DFT results

r²SCAN predicts that Re<sub>2</sub>OsCu (space group Cmcm) has a volume of 13.7 Å³/atom.
r2SCAN+rVV10 predicts that PaS<sub>2</sub> (space group P-3m1) has a formation energy of -1.77 eV/atom.
r²SCAN gives BaPbS<sub>4</sub> (space group C2) a volume of 27.8 Å³/atom.
r2SCAN+rVV10 gives tellurium(IV) oxide (space group C2/c) a volume of 14.7 Å³/atom. As measured, TeO2 (P41212) has a volume of 14.66 Å³/atom (diffraction).